Calculated properties

monoclinic Au2AgIn intermetallic [C2/m] was studied in BEEF-vdW, where its mean atomic volume equals 20 Å³ per atom.
Within MACE-MPA-0 (machine-learned potential), monoclinic NbVCo10 intermetallic [C2/m] is found to have a mean atomic volume of 11 Å³ per atom.
orthorhombic cesium zirconium selenide Cs2ZrSe3 [Cmcm] was studied in AM05, where its mean atomic volume equals 38 Å³ per atom.
InGa3P2Sb2 [P-4m2] was studied in DFT-HSE06, where its mean atomic volume equals 26 Å³ per atom.
cubic perovskite BaSiO3 [Pm-3m] was studied in MACE-MPA-0 (machine-learned potential), where its mean atomic volume equals 11 Å³ per atom.
Within SevenNet-0 (machine-learned potential), orthorhombic potassium titanium fluoride KTiF5 [Immm] is found to have a mean atomic volume of 19 Å³ per atom.
Within PET-MAD-S 1.6 (machine-learned potential), Ba2SrSc [P4mm] is found to have a mean atomic volume of 48 Å³ per atom.
hexagonal lithium rhodium silicide LiRh6Si4 [P-6m2] was studied in DFT-PBEsol, where its mean atomic volume equals 14 Å³ per atom.
trigonal Ta2WSiC4 [P3m1] (-0.8% biaxial strain in the (0001) plane) was studied in DFT-r2SCAN, where its mean atomic volume equals 13 Å³ per atom.
hexagonal rubidium beryllium antimonide RbBeSb [P-6m2] was studied in PET-OMAD-S (machine-learned potential), where its mean atomic volume equals 29 Å³ per atom.
trigonal NbMoSeTe3 [P3m1] (-1.5% biaxial strain in the (0001) plane) was studied in rVV10, where its mean atomic volume equals 26 Å³ per atom.
Within DFT-HSE06, orthorhombic ordered TaMo0.5W1.5 [Cmmm] is found to have a mean atomic volume of 16 Å³ per atom.
Within DFT-PBEsol, hafnon (HfSiO4) (-1% uniaxial strain along [110]) is found to have a mean atomic volume of 11 Å³ per atom. Experiment gives unstrained HfSiO4 (I41/amd) a volume of 10.73 Å³/atom (diffraction).
Within r2SCAN+D3(BJ), 3R-GaSe is found to have a mean atomic volume of 24 Å³ per atom. When GaSe (P63/mmc) is measured, the volume is 24.24 Å³/atom (diffraction).
Within DFT (LDA), monoclinic In4Al2AsPSb4 [C2] is found to have a mean atomic volume of 29 Å³ per atom.
Within DFT (LDA), hexagonal ZrCdCu intermetallic [P-6m2] is found to have a mean atomic volume of 17 Å³ per atom.
Within AM05, AlB2-type MgB2 [P6/mmm] is found to have a mean atomic volume of 9 Å³ per atom. In the lab, it shows a volume of 9.68 Å³/atom (diffraction).
hexagonal SrAuSn intermetallic [P63/mmc] was studied in r2SCAN+rVV10, where its mean atomic volume equals 28 Å³ per atom. When SrAuSn (Pnma) is measured, the volume is 25.91 Å³/atom (diffraction).
Within DFT-PBEsol, tetragonal NiCu2Al intermetallic [P4/mmm] is found to have a mean atomic volume of 12 Å³ per atom.
Within DFT (LDA), orthorhombic Sc3As2S [Immm] (at 10 GPa) is found to have a mean atomic volume of 17 Å³ per atom.
Within DFT-r2SCAN, hexagonal zinc telluride ZnTe [P63mc] is found to have a mean atomic volume of 29 Å³ per atom. In the lab, ZnTe (F-43m) shows a volume of 28.08 Å³/atom (diffraction).
Within DFT-PBEsol, tetragonal SiSe2 [I-42d] (at 3 GPa) is found to have a mean atomic volume of 23 Å³ per atom. In experiments on SiSe2 (Ibam) at ambient pressure, the volume is 28.28 Å³/atom (diffraction).
cubic Ba2ZnSeO6 [Fm-3m] was studied in DFT-PBEsol, where its mean atomic volume equals 12 Å³ per atom.
Within MACE-MPA-0+D3(BJ) (machine-learned potential), trigonal Sr3SSe2 [P-3m1] is found to have a mean atomic volume of 29 Å³ per atom.